Simulation summary

Formula  Space group  System  Theory  Remark  Result  expt.
ordered WS1.5Se0.5  -  free-standing 2D crystal, uniaxial strain of +1.5% parallel to the shortest primitive vector  DFT (LDA)  doubtful  conduction band minimum below the vacuum level 3.85 eV  -
rhombohedral Hf3Zr2CN4  R3m  (10-10)-plane biaxial strain: +2%, cell clamped out of plane  DFT (PBE)  -  density of states within about 0.2 eV of the Fermi energy 0.310 states/eV per atom  -
HfSiC2  P3m1  -  hybrid DFT (HSE06)  -  calculated energy gap 1.93 eV  -
Ge3Si5  P3m1  -1% biaxial strain in the (0001) plane  DFT (PBE)  -  lattice parameter a 3.888 angstrom; c lattice constant 13.01 angstrom; calculated density 3.493 g/cm^3; mean NN distance 2.394 angstrom; minimum first-shell distance around Ge 2.398 angstrom; first-shell Ge bond distance (max.) 2.441 angstrom  -
MgZnTe2  P3m1  +2% biaxial strain in the (0001) plane  GLLB-SC  -  calculated lowest direct band-gap energy E_dir 1.801 eV  -
tetragonal ordered In0.5Al0.5P  P-4m2  +0.8% strain applied along the [001] axis  DFT (LDA)  -  atomic volume 22.2 Å³/atom  -
4H-zinc sulphide  -  relaxed from P63mc polymorph 1  optB88-vdW  -  formation energy per atom -0.95 eV atom⁻¹  ZnS (F-43m): formation enthalpy -205.98 kJ/mol (298 K, more stable of two crystalline forms)
orthorhombic Ti3VSi8  C222  -  optB86b-vdW  -  formation energy per atom -0.54 eV atom⁻¹  -
hexagonal AgAl  P-6m2  -  EAM (force field)  doubtful: it relaxed to a cell whose proportions differ from the given one's by over 8%  atomic volume 16.9 Å³/atom  AgAl (R-3m): volume 17.18 Å³/atom (diffraction)
cadmium telluride  -  -1.5% strain applied along the [111] axis  PET-MAD-S 1.6 (machine-learned potential)  -  atomic volume 35.0 Å³/atom  unstrained CdTe (F-43m): volume 34.01 Å³/atom (diffraction)
tetragonal BaCaTiO4  I4mm  (100)-plane biaxial strain: +0.8%  MACE-MPA-0 (machine-learned potential)  -  atomic volume 14.5 Å³/atom  -
clausthalite (lead selenide)  -  -  DFT (r2SCAN)  -  calculated energy gap 0.67 eV  band gap 0.27 eV (approximate)